Simulation summary

formula  symmetry  case  measured  method  remark  result
VW2Ge2Si4  Fmmm  (010) surface, 8.0 Å film  -  DFT (PBE)  -  density of states within about 0.2 eV of the Fermi level 0.674 states/eV per atom
InGaAlAs3  -  (100) film, about 8 Å thick ({100} on the underlying tetragonal axes)  -  DFT-LDA  -  ionization potential 5.13 eV
HfZr  -  (11-20) film, about 10 Å thick, with Mg for the outermost Hf  -  DFT (PBE)  -  work function 3.28 eV
tetragonal Sr4Sn2BiSbP4  I4mm, tetragonal  -  -  PET-OMat-S (machine-learned potential)  -  volume 29.7 Å³/atom
(11-20)-oriented rhombohedral ordered Mg0.5Zn0.5O surface  R3m, rhombohedral  8.2 Å film  Mg0.5Zn0.5O (alloy, P63mc): band gap = 4.5 eV (film)  HSE06 hybrid DFT  -  computed band gap 3.40 eV
monoclinic FeC2N2Te2  C2/m, monoclinic  two-dimensional (2D) nanosheet, 1 layer  -  GLLB-SC  -  hole mass (harmonic mean over directions) 1.026 m_e
(101)-oriented tetragonal InTe surface  I4/mcm, tetragonal  8.1 Å film  bulk InTe (I4/mcm): band gap = 0.22 eV (polycrystal, optical absorption)  r2SCAN meta-GGA  -  computed smallest direct gap 0.701 eV
sellaite (MgF2)  -  (101) facet, 10.3 Å film  -  LAK  doubtful: it includes the strain energy of another functional's geometry  surface energy 0.99 J/m2
trigonal ordered W0.5Mo0.5Al5  P312, trigonal  point defect Zn_Al (site 2 of 5), 1 in 30  -  r2SCAN meta-GGA  -  lattice constant a 4.870 Å; lattice constant c 8.811 Å; mean distance from the doped site to its 12 nearest neighbours 2.773 Å; change in volume per atom -0.026 %
HfSnO4  Cmmm  (010) surface, 13.6 Å film  -  DFT-LDA  -  ionization potential 7.55 eV
Ta3NbN4  C2  -  -  RPBE  -  volume 11.1 Å³/atom
(11-20)-oriented hexagonal Sr2Ag2AsPb surface  P-6m2, hexagonal  9.4 Å film  -  PBE+D3(BJ)  -  density of states within about 0.2 eV of the Fermi level 0.699 states/eV per atom